Within RPBE, tetragonal PbCaLi2O4 (space group I-42m, No. 121) is found to have a formation energy from the elements of -1.79 eV per atom.

tetragonal TiTaC2 (space group P-4m2, No. 115) was studied in r2SCAN, where its formation energy from the elements equals -0.36 eV per atom.

Within LDA, hexagonal MoTa2N3 (space group P-6m2, No. 187) is found to have a formation energy from the elements of -1.26 eV per atom.

Within r2SCAN, rhombohedral TlNaO2 (space group R-3m, No. 166) is found to have a formation energy from the elements of -1.25 eV per atom.

Within PBEsol, tetragonal WSiAs (space group P4/nmm, No. 129) is found to have a formation energy from the elements of -0.15 eV per atom.

Within PET-OMAD-S (machine-learned potential), antiperovskite Ca3NSb is found to have a formation energy from the elements of -1.19 eV per atom.

ZrCO4 (space group I41/amd) was studied in vdW-DF, where its formation energy from the elements equals -2.33 eV per atom.

Within PBEsol, tetragonal MoWGe (space group I-4m2, No. 119) is found to have a formation energy from the elements of 0.69 eV per atom.

Within r2SCAN, orthorhombic AlTi (space group Pnma, No. 62) is found to have a formation energy from the elements of -0.43 eV per atom. In experiments on AlTi (P4/mmm), the formation enthalpy is -70.2 kJ/mol.

trigonal TaHfCN (space group P3m1, No. 156) was studied in PBEsol, where its formation energy from the elements equals -1.17 eV per atom.

Within r2SCAN, tetragonal RuLaSi (space group P4/nmm, No. 129) is found to have a formation energy from the elements of -0.85 eV per atom.

tetragonal Al2InNAs2 (space group I-4m2, No. 119) was studied in PET-OMat-S (machine-learned potential), where its formation energy from the elements equals -0.35 eV per atom.

Within PBEsol, trigonal Mg2BaP2 (space group P-3m1, No. 164) is found to have a formation energy from the elements of -0.96 eV per atom.

Within WC, CdZn3Se4 (space group Cm) is found to have a formation energy from the elements of -0.58 eV per atom.

Within PBE, TiNbN2 (space group P-3m1) (remark: doubtful: it includes the strain energy of another functional's geometry) is found to have a formation energy from the elements of -1.42 eV per atom.

Within PBEsol, cubic Sr4SO3 (space group Pm-3m, No. 221) is found to have a formation energy from the elements of -2.46 eV per atom.

Within PBEsol, hexagonal RuWTaC (space group P-6m2, No. 187) is found to have a formation energy from the elements of -0.22 eV per atom.

monoclinic Al2GaP2As (space group Cm, No. 8) was studied in r²SCAN+D3(BJ) (remark: doubtful: it includes the strain energy of another functional's geometry), where its formation energy from the elements equals -0.61 eV per atom.

rhombohedral CdCSe3 (space group R-3c, No. 167) was studied in PBE, where its formation energy from the elements equals 0.24 eV per atom.

Within r2SCAN, NaAlSi (space group P4/nmm) is found to have a formation energy from the elements of -0.15 eV per atom.

Within PBEsol, scheelite-type BaWO4 (space group I41/a) is found to have a formation energy from the elements of -2.70 eV per atom. In experiments on it, the formation enthalpy is -402 kcal/mol (298 K).

Within r2SCAN, hexagonal V3N (space group P6_322, No. 182) is found to have a formation energy from the elements of -0.77 eV per atom.

wurtzite ZnTe was studied in PET-OMAD-S (machine-learned potential), where its formation energy from the elements equals -0.40 eV per atom. When ZnTe (zincblende (B3), F-43m) is measured, the formation enthalpy is -120 kJ/mol (298 K).

tetragonal AlIrRhTi (space group P4mm, No. 99) was studied in PBEsol, where its formation energy from the elements equals -0.90 eV per atom.

Within PET-OMAD-S (machine-learned potential), GaAl2N2As (space group I-4m2) is found to have a formation energy from the elements of -0.59 eV per atom.

Within r2SCAN, epsilon-ZrH2 (space group I4/mmm) is found to have a formation energy from the elements of -0.64 eV per atom. Measurements on it find a formation enthalpy of -169 kJ/mol (single crystal, 298 K).

rock-salt HfC (space group Fm-3m) was studied in PW91, where its formation energy from the elements equals -1.03 eV per atom. As measured, HfC (Fm-3m) has a formation enthalpy of -230.3 kJ/mol (B1, 298 K).

tetragonal VTi2C3 (space group I4/mmm, No. 139) was studied in PBEsol, where its formation energy from the elements equals -0.79 eV per atom.

Within AM05, trigonal InAg2Au (space group P-3m1, No. 164) is found to have a formation energy from the elements of 0.02 eV per atom.

trigonal Mg2BaSb2 (space group P-3m1, No. 164) was studied in PET-OMAD-S (machine-learned potential), where its formation energy from the elements equals -0.78 eV per atom.

orthorhombic NiCoMo2 (space group Pmmm, No. 47) was studied in PBE (remark: doubtful: it includes the strain energy of another functional's geometry), where its formation energy from the elements equals 0.01 eV per atom.

trigonal Be2CaP2 (space group P-3m1, No. 164) was studied in LDA, where its formation energy from the elements equals -0.79 eV per atom.